First-principles data

crystal  symmetry  case  method  remark  result  measured
cubic Mn-Ir compound Mn3Ir  Pm-3m  neutral vacancy on the Mn sublattice, 32-atom supercell, Mn-rich conditions  PBEsol  doubtful  defect formation energy 0.51 eV  -
rhombohedral BrCuO2  R-3m  (11-20) slab, 4.7 Å thin film  LDA  -  net spin moment 0.00 Bohr magnetons per atom  -
tetragonal YVO4 (yttrium vanadium oxide)  I41/amd  Ir atom occupying an Y lattice site, 1 out of 6  DD-PBE0  -  computed largest energy gap near the Fermi level 3.789 eV; computed occupied-unoccupied gap 3.789 eV  undoped YVO4 (zircon, I41/amd): band gap 3.8 eV (single crystal, optical absorption and reflectance)
monoclinic Al3As6In4Sb  Cm  neutral vacancy on the As sublattice (site 3 of 6), 42-atom supercell  HSE06  -  computed occupied-unoccupied gap 0.000 eV  -
tetragonal RbLiCdS2 (rubidium lithium cadmium sulfide)  I-4m2  Pd atom occupying a Li lattice site, 1 out of 5  HSE12  doubtful  computed largest energy gap near the Fermi level 1.681 eV  -
cubic Ba2IrCuO6 (barium iridium copper oxide)  Fm-3m  Ni atom occupying a Cu lattice site, 1 out of 4  vdW-DF2  doubtful: it includes the strain energy of another functional's geometry  energy of substitution -1.37 eV  -
high-pressure orthorhombic FeP4  -  -  HSE06  -  computed minimum vertical band gap 2.182 eV  FeP4 (monoclinic, P21/c): band gap 0.32 eV (300 K, thermal gap, twice the resistivity activation energy, resistivity vs temperature)
Ru4PdSi5  P4/mmm  (110) surface, 8.3 Å film  HSE06  doubtful: it includes the strain energy of another functional's geometry  surface energy σ 1.54 J/m²  -